Calculated properties

Crystal, Symmetry, System, Functional, Remark, Calculated band gap [eV], experimental value
CoZn, "P-6m2, no. 187", ε_biax = +1.5% in the (0001) plane, DFT (PBE), -, 0.00, -
GaAl3PSbAs2, "Amm2, no. 38", ε_biax = +1.2% in the (001) plane, HSE06@PBE, "doubtful: the k-points may have missed a band edge, or a crossing of bands", 1.36, -
InGaAlN3, "P3m1, no. 156", -, PBE0, -, 2.64, -
Pb2SeTe, "Pm, no. 6", ε_biax = +3% in the (010) plane, MS2, -, 0.39, "unstrained PbSe0.5Te0.5 (alloy, Fm-3m): band gap 0.3 eV (300 K, optical gap)"
Cd4SeTe3, P3m1, -2% biaxial strain in the (0001) plane, PW91, -, 0.27, -
Ag2Li2Ta3NbO12, "R3, no. 146", -, DFT (PBE), -, 2.06, -
Ga2AlN3, P3m1, P3m1 order with 17% unlike pairs, r2SCANh, -, 3.57, "Ga2AlN3 (alloy, P63mc): band gap 4.09 eV (film, photoluminescence peak)"
AuCrO2, "R-3m, no. 166", -, r2SCAN meta-GGA, not the ground state, 1.20, -